DFT results

Formula & Symmetry & System & Theory & Remark & Result & expt. \\
\hline
CuNb4RuW2 & R-3m & - & HISS & - & mean density of states in a window of roughly ±0.2 eV centred on E_F 0.441 states/eV per atom & - \\
CaGaPb & P6_3/mmc & - & LDA & - & mean density of states in a window of roughly ±0.4 eV centred on E_F 0.174 states/eV per atom & - \\
CsFe2P2 & I4/mmm & - & PET-OMat-S (machine-learned potential) & - & elastic tensor component C44 25.11 GPa; Hill-averaged Poisson ratio 0.204; longitudinal wave velocity of the polycrystalline aggregate 4.304 km s⁻¹; transverse acoustic velocity v_T in polycrystalline form 2.625 km s⁻¹; Θ_D (elastic) 314.5 K & - \\
Cl3RbSr & P4/mbm & - & vdW-DF-cx & doubtful & hole conductivity effective mass (directional harmonic mean) 1.820 m_e & - \\
Ni3Cd & Pmm2 & - & r2SCAN & - & theoretical band gap 0.00 eV & - \\
columbite-type O2Sn & - & [001] axis strained uniaxially by +1.2% & HSE06 & - & cell parameter a 4.698 Å; b lattice parameter 5.733 Å; c-axis length 5.295 Å; density 7.020 g/cm³; mean nearest-neighbour distance 2.034 Å; min. Sn–1NN distance 2.034 Å & O2Sn (Pbcn): a = 4.714, b = 5.727, c = 5.214 Å (powder, X-ray diffraction, on the paper's own axes); unstrained O2Sn (P42/mnm): density 6.99 g/cm³ \\
Ta3NbO6 & P-1 & +1.2% uniaxial strain along [100] & PBEsol & - & average volume per atom 13.6 Å³ per atom & - \\
Mo3Nb2Ti & Cmmm & - & r2SCAN & - & d_max from Mo to its first coordination shell 2.789 Å & - \\
BCuN4Si4 & P-43m & - & PET-MAD-S 1.6+D3(BJ) (machine-learned potential) & - & formation energy 1.10 eV/atom & - \\
HfTiZr2O2 & Pm & Pm order with 62% unlike pairs & LDA & doubtful: it includes the strain energy of another functional's geometry & E − E(Pm order, 46% unlike pairs) 6.174 meV/atom & - \\
Ir2Nb & P6/mmm & - & LDA & - & formation energy -0.30 eV/atom & - \\
CdP4SeTl4 & R3m & - & PET-MAD-S 1.6 (machine-learned potential) & - & average volume per atom 27.9 Å³ per atom & - \\
BeSe2Zn & Cm & - & PBEsol & - & hole conductivity effective mass (directional harmonic mean) 0.341 m_e & - \\
SrTaNO2 & Pmc21 & -1% uniaxial strain along [010] & PBEsol & - & average volume per atom 13.1 Å³ per atom & - \\
CoCu2GaSc4 & R-3m & (10-10) biaxial strain, ε = -1.2% & PBEsol+DMFT & - & highest long-lived on-site d-electron moment in the paramagnetic (PM) phase 0.119 μ_B; largest instantaneous d-shell magnetic moment 1.424 μ_B; quasiparticle mass renormalisation 1.045 & - \\
Fe2Ni2OsIr7 & Cmm2 & - & PET-OMat-S (machine-learned potential) & without LO-TO splitting & highest Γ-point phonon frequency 249 cm⁻¹ & - \\
GeSb2Te4 & R-3m & (0001) biaxial strain, ε = +1.5% & r2SCAN & - & average volume per atom 30.2 Å³ per atom & - \\
BNi2 & P6_3/mmc & - & HSE06 & - & average volume per atom 9.1 Å³ per atom & BNi2 (I4/mcm): volume 8.82 Å³/atom (diffraction) \\
Al2LaLuO6 & R32 & - & r2SCAN & doubtful & hole conductivity effective mass (directional harmonic mean) 0.982 m_e & - \\
CuF6K & R-3 & - & MS1 & - & formation energy -1.44 eV/atom & - \\
Au4ZrS4 & I-42m & - & PBE0-1/3 & - & theoretical min. direct gap 1.995 eV & - \\
Cd4MgS4Te & Imm2 & - & PBEsol & doubtful & hole conductivity effective mass (directional harmonic mean) 0.551 m_e & - \\
AsBiCo2S2 & P2_1 & - & PET-OMat-S (machine-learned potential) & - & shear modulus (VRH average) 70.34 GPa; Young's modulus (Voigt–Reuss–Hill average) 176.4 GPa; Hill-averaged Poisson ratio 0.254; longitudinal wave velocity of the polycrystalline aggregate 5.178 km s⁻¹; transverse acoustic velocity v_T in polycrystalline form 2.974 km s⁻¹; Θ_D (elastic) 388.6 K & - \\
Nb2NiTaW4 & C2/m & - & r2SCAN & - & density 14.99 g/cm³; mean nearest-neighbour distance 2.747 Å; cell parameter a 5.512 Å; b lattice parameter 9.022 Å; c-axis length 5.497 Å; conventional unit cell angle β 109.8 ° & - \\
AgAu3In2Sn3 & P3m1 & sheared by +6.75% between the [11-20] and [0001] axes & PBEsol & - & strain energy 4.418 meV/atom; shear stress component 1.020 GPa & - \\
B2Fe3U & P6/mmm & - & M06-SX & - & mean density of states in a window of roughly ±0.2 eV centred on E_F 0.132 states/eV per atom & - \\
Ge4P5N3 & R3 & on the lattice of Sn4P5N3 & r2SCAN & - & mean density of states in a window of roughly ±0.4 eV centred on E_F 0.274 states/eV per atom & - \\
CrCo2Ge & Fm-3m & -3% biaxial strain in the (110) plane & PET-OMat-S (machine-learned potential) & - & average volume per atom 11.4 Å³ per atom & - \\
Br2Cl4HfNa2 & C2/m & - & PBEsol & doubtful & hole conductivity effective mass (directional harmonic mean) 1.893 m_e & - \\
PtSe4Sn & C2/m & - & HSE06 & doubtful: it includes the strain energy of another functional's geometry & formation energy -0.46 eV/atom & - \\
AlNb2Sn3 & Fdd2 & - & PBEsol & - & average volume per atom 21.4 Å³ per atom & - \\
Bi3Ca7O2 & I4/mmm & - & HSE06 & - & mean density of states in a window of roughly ±0.4 eV centred on E_F 0.337 states/eV per atom & - \\